Calculated properties

crystal; space group; system; method; remark; result; expt.
monoclinic In₂AlN₃ (indium aluminum nitride); Cc, no. 9; -; r2SCAN+rVV10; -; bulk modulus 164 GPa; -
rhombohedral Hf₈Cd₂Al₂N₅ (hafnium cadmium aluminum nitride); R3m, no. 160; -; r2SCAN; -; bulk modulus 161 GPa; -
monoclinic Ta₂WSeS₅; Cm, no. 8; -; r2SCAN+D4; -; "density 7.38 g/cm³; energy above competing phases 20 meV/atom; states at Fermi level 0.52 per eV per atom"; -
monoclinic Ca₃PbS₄ (calcium lead sulfide); C2/m, no. 12; P replacing S; the study of a defect (r2SCAN, against HSE06's band edges, with one trapped carrier's self-interaction removed); -; defect's formation energy in mid-gap, under the growth that favours it 0.70 eV; -
orthorhombic Nb₃Co₂NiSi₃ (niobium cobalt nickel silicide); Pnma, no. 62; (121) slab; r2SCAN; -; work function 4.49 eV; -
cubic Cu₃In₃Al₂As₂Se₆; I4̄3m, no. 217; -; a learned potential, on slabs that it relaxed and DFT didn't; -; "mean surface energy of the equilibrium shape, from slabs that a learned potential relaxed and DFT didn't 0.60 J/m²; share of the equilibrium shape on its main form of face, from slabs that a learned potential relaxed and DFT didn't 100 %; flatness of the equilibrium shape, from slabs that a learned potential relaxed and DFT didn't 1; elongation of the equilibrium shape, from slabs that a learned potential relaxed and DFT didn't 1; sphericity of the equilibrium shape, from slabs that a learned potential relaxed and DFT didn't 0.90"; -
Be8Ge8BiP15; P1; (001) surface; r2SCAN; -; surface energy 0.84 J/m²; -
GeSb6Te; Pm; -; r2SCAN+rVV10; -; "density 6.48 g/cm³; energy above competing phases 41 meV/atom; cohesive energy 2.90 eV/atom; states at Fermi level 0.05 per eV per atom"; -
tetragonal Hf₄ZrN₅ (hafnium zirconium nitride); I4/m, no. 87; -; r2SCAN; -; "density 12.44 g/cm³; energy above competing phases 43 meV/atom; cohesive energy 7.40 eV/atom; states at Fermi level 0.30 per eV per atom"; -
trigonal CsBaHf₆N₉ (cesium barium hafnium nitride); P312, no. 149; -; r2SCAN; -; "shear modulus 74 GPa; Young's modulus 189 GPa"; -
cubic HfTi₂Os intermetallic; Fm3̄m, no. 225; -; r2SCAN; -; calculated band gap 0.00 eV; -
rhombohedral Ba₃Pd₂ intermetallic; R3̄, no. 148; (101̄1) slab; r2SCAN; -; work function 2.43 eV; -
clinopyroxene CoGeO₃; -; -; r2SCAN+U; -; "shear modulus 59 GPa; Young's modulus 156 GPa"; -
Na4Sn3GeP4; P3m1; -; HSE06; -; calculated band gap 1.12 eV; -
orthorhombic Sm₃SbO₇; Cmcm, no. 63; -; HSE06; 4f levels left out; calculated band gap 4.56 eV; -
rhombohedral Sc₃Hf₁₁C₁₃ (scandium hafnium carbide); R3̄m, no. 166; -; r2SCAN; -; bulk modulus 208 GPa; -
orthorhombic Mg₂AsN₃; Cmc2₁, no. 36; -; r2SCAN; -; bulk modulus 141 GPa; -
monoclinic AcI₃ (actinium iodide); P2₁/m, no. 11; (101̄) slab; r2SCAN+rVV10; -; surface energy 0.20 J/m²; -
rhombohedral Hf₂BN; R3m, no. 160; -; r2SCAN; -; bulk modulus 226 GPa; -
trigonal CsHf₆Zr₃N₁₂ (cesium hafnium zirconium nitride); P3̄1m, no. 162; -; r2SCAN; -; volume 17.9 Å³ per atom; -
trigonal ScZrCoAl₃ intermetallic; P3̄m1, no. 164; (112̄2) slab; r2SCAN; -; work function 3.99 eV; -
CsCl-type LiPd; Pm3̄m, no. 221; -; r2SCAN; -; "energy above competing phases 23 meV/atom; states at Fermi level 0.28 per eV per atom"; -
monoclinic GaSi₂₂O₄₄(AsO₄); C2, no. 5; -; r2SCAN; -; bulk modulus 40 GPa; -
tetragonal Na₂Mg₂OS₂; I4/mmm, no. 139; -; r2SCAN+rVV10; -; net moment 0.00 μB per atom; -
Al3VO6; R3; (01-15) surface; r2SCAN; may be polar; surface energy 1.97 J/m²; -
trigonal BaBi₂O₆ (barium bismuth oxide); P3̄1m, no. 162; -; vdW-DF-cx; -; density 6.88 g/cm³; -
Lu3O; P-3m1; -; r2SCAN; -; "largest atomic moment 0.24 μB; magnetisation 0.00 T; size of the spin polarisation at Fermi level 0.00 %; lead of parallel spins over the best other order -11 meV per magnetic atom"; -
tetragonal Ca₂LaCd₂Ge₂O₈(AsO₄); I4₁/acd, no. 142; -; r2SCAN; -; "shear modulus 46 GPa; Young's modulus 121 GPa"; -
orthorhombic Ag₂CrO₄ (silver chromium oxide); Fddd, no. 70; -; HSE06; -; calculated band gap 1.66 eV; Ag2CrO4 (orthorhombic, Pnma): band gap = 1.82 eV (powder, UV-vis diffuse reflectance)
triclinic Zn₂Be₈Se₇S₃; P1, no. 1; -; r2SCAN+rVV10; -; energy of formation -0.98 eV per atom; -
NaSn6Ge24WTe32; R3m; (21-31) surface; r2SCAN+rVV10; -; surface energy 0.42 J/m²; -
orthorhombic Ba₂LuHfHO₅; Cmcm, no. 63; -; r2SCAN+U ΔSCF, scaled to measurement; -; estimated energy of Ce³⁺'s lowest 4f-5d absorption 1.90 eV; -